LaNiO2 (P4/mmm): theory against experiment

### Lattice constant c
| source | value | notes |
|---|---|---|
| optB88-vdW | 3.371 Å | calculated |
| r2SCAN+D4 | 3.346 Å | calculated |
| DFT-r2SCAN | 3.375 Å | calculated |
| PBE0 | 3.33 Å | calculated |
| BEEF-vdW | 3.385 Å | calculated |
| vdW-DF-cx | 3.34 Å | calculated |
| DFT (LDA) | 3.329 Å | calculated |
| vdW-DF2 | 3.447 Å | calculated |
| DFT-HSE06 | 3.33 Å | calculated |
| r2SCAN+D3 | 3.342 Å | calculated |
| RPBE | 3.413 Å | calculated |
| vdW-DF3-opt2 | 3.354 Å | calculated |
| DFT-PBEsol | 3.355 Å | calculated |
| DFT-PBE | 3.385 Å | calculated |
| experiment | 3.363 Å | infinite-layer tetragonal, 300 K, powder XRD |

### Lattice constant a
| source | value | notes |
|---|---|---|
| PBE0 | 3.974 Å | calculated |
| vdW-DF-cx | 3.914 Å | calculated |
| DFT-r2SCAN | 3.947 Å | calculated |
| DFT-PBEsol | 3.883 Å | calculated |
| DFT-PBE | 3.963 Å | calculated |
| DFT-HSE06 | 3.97 Å | calculated |
| r2SCAN+rVV10 | 3.944 Å | calculated |
| revPBE | 3.99 Å | calculated |
| RPBE | 4.003 Å | calculated |
| optB88-vdW | 3.956 Å | calculated |
| DFT (LDA) | 3.843 Å | calculated |
| BLYP | 4.021 Å | calculated |
| vdW-DF3-opt2 | 3.93 Å | calculated |
| r2SCAN0 | 3.961 Å | calculated |
| experiment | 3.958 Å | infinite-layer tetragonal, 300 K, powder XRD |